First-principles data

According to DFT-r2SCAN, Ir4Si5 (P21/m, no. 11) has a compression modulus of 218 GPa. At the DFT-PBEsol level, Sc3Zr4Tc16Zn (P3m1, no. 156) shows a compression modulus of 221 GPa. At the DFT-r2SCAN level, KY2AgO4 (P-3m1) shows a compression modulus of 98 GPa. According to DFT-r2SCAN, Mg2SnGeSb4 (I-4, no. 82) has a compression modulus of 43 GPa. At the DFT-r2SCAN level, BaLaScZrO6 (Pc, no. 7) shows a compression modulus of 154 GPa. At the DFT-r2SCAN level, Sr4Hf2Ta9Fe10Sb11S4 (I-4m2, no. 119) shows a compression modulus of 122 GPa. At the r2SCAN+rVV10 level, CuAu-type InGaP2 shows a compression modulus of 79 GPa. According to r2SCAN+U, Ta2V4O9 (P321) has a compression modulus of 172 GPa. At the r2SCAN+rVV10 level, RaTiS3 (P63/mmc, no. 194) shows a compression modulus of 51 GPa. According to r2SCAN+U, Li16Hf8WMo7O48 (P1, no. 1) has a compression modulus of 81 GPa. At the r2SCAN+rVV10 level, HgWS2 (P-3m1, no. 164) shows a compression modulus of 51 GPa. At the DFT-r2SCAN level, HfTi3O8 (P-1) shows a compression modulus of 147 GPa. According to DFT-r2SCAN, CsLiCu2Se3 (P42/mmc, no. 131) has a compression modulus of 44 GPa. According to r2SCAN+D4, ZrSiTe (P4/nmm, no. 129) has a compression modulus of 49 GPa. Experimentally, it has a bulk modulus of 40.9 GPa (single crystal, high-pressure single-crystal X-ray diffraction). According to DFT-r2SCAN, Cs4BaSr3Sb3AsO12 (P3) has a compression modulus of 33 GPa. According to DFT-r2SCAN, Zr2CN (P63/mmc, no. 194) has a compression modulus of 235 GPa. According to DFT-r2SCAN, Mg4B4O (P-3m1, no. 164) has a compression modulus of 121 GPa. According to r2SCAN+rVV10, ZnIn4ON4 (Cmc21, no. 36) has a compression modulus of 140 GPa. According to DFT (LDA), SrAlSn (P3m1, no. 156) has a compression modulus of 46 GPa. According to r2SCAN+rVV10, beta-GeBr4 has a compression modulus of 8 GPa. At the DFT-r2SCAN level, Cu4Zn3Sn (Im-3m, no. 229) shows a compression modulus of 121 GPa. At the DFT-r2SCAN level, KCdAlTe3 (C2/c, no. 15) shows a compression modulus of 23 GPa. According to r2SCAN+U, V2W2O11 (P21/c, no. 14) has a compression modulus of 51 GPa. According to r2SCAN+rVV10, VW2Se2S2 (P-1) has a compression modulus of 101 GPa.